Calculations on the (110) surface of NiSiAs (F-43m) (3.9 Å film) with revPBE (remark: doubtful: it includes the strain energy of another functional's geometry) yield an E_surf of 0.6 J/m^2.
With PW91, we obtain for GaSe (P63/mmc) an E_form of -0.4 eV per atom. Experimentally, GaSe (phase not stated) has a formation enthalpy of -146.4 kJ/mol (298 K).
With PW91, we obtain for fcc Ni a calculated band gap Eg of 0.0 eV. As measured, it has a band gap of 0 eV (a metal, no gap).
Calculations on a neutral antimony vacancy defect (VSb) (site 1 of 2) in a sheet of Ge1 Sb2 Te4 (simulation box of 28 atoms) with r2SCAN yield a calculated max. energy gap near EF of 0.691 eV and a calculated energy gap between occupied and unoccupied states of 0.000 eV.
With PBE, we obtain for ordered Ba0.5Sr0.5 (Pm-3m, cubic) a bulk modulus K of 10 GPa.
With MACE-MPA-0 (machine-learned potential), we obtain for Al1 La2 Pt1 Si2 (Imm2, orthorhombic) an isotropic shear modulus μ (Hill approximation) of 44.48 GPa and a Young's modulus E in the Hill approximation of 112.9 GPa.
With r2SCAN+D3(BJ), we obtain for Br substituting for S (site 3 of 3) in In2Ga2S3Se (P3m1) (1 in 12) (remark: doubtful: it includes the strain energy of another functional's geometry) an energy of substitution of 1.0 eV.
With r2SCAN, we obtain for a neutral phosphorus vacancy defect (VP) (8-fold site) in As2 Cu4 P2 Ti1 (P4/mmm, tetragonal) (relative to the pure elements, supercell of 36 atoms) (remark: doubtful: it includes the strain energy of another functional's geometry) a ΔEf of 0.0 eV.
Calculations on Al1 Ga1 In2 O6 (R3, rhombohedral) with HSE06@PBE yield a calculated band gap Eg of 3.5 eV.
Calculations on a nanosheet of In1 Sb1 Se1 Te2 (R3m, rhombohedral) (2 ML) with r2SCAN+D3(BJ) (remark: doubtful) yield an ionization potential (IP) of 5.4 eV.
Calculations on Al1 As1 Ga2 In1 Sb3 (Pm, monoclinic) with PBEsol yield a calculated band gap Eg of 0.0 eV.
With PBEsol, we obtain for WC-type MoP a density of electronic states g(E) within roughly 0.2 eV on either side of the Fermi level of 0.406 states/eV per atom and a mean carrier speed at the Fermi energy of 6.026 10⁵ m/s.